Crystal  Space group  Case  Theory  Remark  Result  experiment
BeGeSb2  R3m  -  DFT-LDA  -  average volume per atom 24.2 A^3/atom  -
RbBiO2  R-3m, No. 166  -  DFT-LDA  -  m_e* 0.33 m0  -
Ni3Ag3Sn2  Amm2  -  MACE-MPA-0 (machine-learned potential)  without LO-TO splitting  highest-frequency Γ mode without LO–TO splitting 186 cm^-1  -
Mn3Ir  P63/mmc, No. 194  uniaxial [1-100] strain of -2.25%, laterally clamped  GGA-PBE  -  density of states N(E) averaged over approximately E_F ± 0.2 eV 1.093 states/eV per atom; strain energy per atom 9.660 meV atom⁻¹; uniaxial normal stress (compression negative) -12.12 GPa  -
In2GaAlO6  R3, No. 146  -  GW (G₀W₀@PBE)  -  calculated smallest valence-to-conduction band gap at the same k-point 3.937 eV  -
TiPtSe4  P2/m, No. 10  -  GGA-PBE  doubtful  density of states N(E) averaged over approximately E_F ± 0.2 eV 0.250 states/eV per atom  -
Ga5Al3As8  P3m1, No. 156  P3m1-ordered, unlike-pair fraction 38%  DFT-LDA  doubtful: it includes the strain energy of another functional's geometry  formation energy from the elements -0.34 eV per atom  -
HfZr2TiSe8  Amm2  -  SevenNet-l3i5 (machine-learned potential)  without LO-TO splitting  highest-frequency Γ mode without LO–TO splitting 296 cm^-1  -
Ta2Nb3N5  R-3m, No. 166  pressurized to 20 GPa  r²SCAN  -  calculated electronic band gap 0.00 eV  -
TaS2  -  ultrathin sheet  r²SCAN  -  work function Φ 6.07 eV  -
CoNi2AgAl4  P4/mmm, No. 123  -  revTPSS  doubtful: it includes the strain energy of another functional's geometry  formation energy from the elements -0.43 eV per atom  -
GaAlN2  P3m1, No. 156  P3m1-ordered, unlike-pair fraction 33%  PBE+D4  doubtful: it includes the strain energy of another functional's geometry  formation energy from the elements -1.10 eV per atom  -
HfW7N8  Cmmm, No. 65  -  GGA-PBEsol  -  average volume per atom 10.3 A^3/atom  -
Ba4Se3O  Pm-3m, No. 221  -  MACE-MPA-0 (machine-learned potential)  -  Hill-averaged shear modulus G_H 24.91 GPa; VRH-averaged elastic modulus E 62.29 GPa; stiffness matrix element C11 86.50 GPa; stiffness matrix element C12 19.12 GPa; stiffness matrix element C44 20.32 GPa; Poisson's ratio (Hill) 0.250  -
BeLu2P2S  P-6m2, No. 187  -  HSE  -  calculated electronic band gap 1.65 eV  -
SnGe3  P-4m2, No. 115  -  PET-OMAD-S (machine-learned potential)  -  minimum optical phonon frequency ω_min at the Γ point (imaginary modes negative) 54.02 cm^-1  -
Si3N4  Fd-3m, No. 227  at the lattice parameters of Ge3N4  HSE06@PBE  -  calculated electronic band gap 3.94 eV  unstrained Si3N4 (amorphous): band gap = 5.0 eV (approximate value)
InGa2Bi3  P3m1  +0.8% biaxial strain in the (0001) plane  SevenNet-l3i5 (machine-learned potential)  -  strain energy per atom 0.861 meV atom⁻¹; average in-plane stress (tensile positive) 0.484 GPa  -
Ti3CrMo2N6  P-6, No. 174  under biaxial strain of -0.75% in the (0001) plane  RPBE  -  net magnetization 0.04 μB per atom  -
Fe2B  I4/mcm, No. 140  -  SevenNet-l3i5 (machine-learned potential)  -  average volume per atom 9.0 A^3/atom  volume = 9.24 Å³/atom (diffraction)
Ca2OsH6  Fm-3m  +2% biaxial strain in the (110) plane, other dimensions held  GGA-PBEsol  -  calculated electronic band gap 2.58 eV  -
Co2Cl3Br3  -  sheet  DFT-LDA  doubtful  VBM depth below vacuum 6.48 eV  -
SnPbSi2Ge4  Fmm2, No. 42  under biaxial strain of -4.5% in the (001) plane  GGA-PBEsol  -  longest Pb bond length in the first coordination shell 2.637 Å; relative change in the (001) interplanar spacing 3.893 %  -
GaAl2As2Sb  P3m1, No. 156  -  PET-OMAD-S (machine-learned potential)  -  Hill-averaged shear modulus G_H 32.17 GPa; VRH-averaged elastic modulus E 81.63 GPa; stiffness matrix element C11 105.2 GPa; stiffness matrix element C12 36.52 GPa; stiffness matrix element C13 31.32 GPa; stiffness matrix element C33 120.9 GPa  -
InGa3Se3S  P3m1  at 3 GPa  PBE+D3  -  directional harmonic mean hole mass ⟨1/m_h*⟩⁻¹ 0.217 m0  -
MgGeN2  R-3m  -  GGA-PBEsol  -  ρ_calc 5.487 g cm⁻³; ⟨d_NN⟩ 2.079 Å; lattice parameter along the a axis 2.964 Å; c-axis lattice parameter 14.91 Å; shortest distance between magnesium and a neighbouring atom 2.195 Å  MgGeN2 (Pna21): density = 4.41 g/cm³ (X-ray density, X-ray powder diffraction)
La5NiPb3  P63/mcm  -  GGA-PBE  -  maximum local spin moment 0.000 μ_B  -
BaYMn2O5  P4/mmm, No. 123  FM  GGA-PBEsol  -  net magnetization 0.88 μB per atom  BaYMn2O5 (P4/nmm): saturation moment per atom = 0.1056 μB (powder, magnetization)
CuAl2-type Zr2Ni  -  -  GGA-PBEsol  -  density of states N(E) averaged over approximately E_F ± 0.2 eV 1.087 states/eV per atom  -
Ba2HfO4  I4/mmm, No. 139  [001] axis strained uniaxially by -1%  GGA-PBEsol  -  lattice parameter along the a axis 4.154 Å; c-axis lattice parameter 13.31 Å; ρ_calc 7.481 g cm⁻³; ⟨d_NN⟩ 2.232 Å; smallest first-neighbour distance of oxygen 2.077 Å; longest O bond length in the first coordination shell 2.082 Å  -
CsAu3S2  P-3m1  -  GGA-PBE  -  calculated electronic band gap 2.34 eV  -
Sn2ZrTiO6  P4/mmm, No. 123  -  PET-OMAD-S (machine-learned potential)  -  average volume per atom 13.0 A^3/atom  -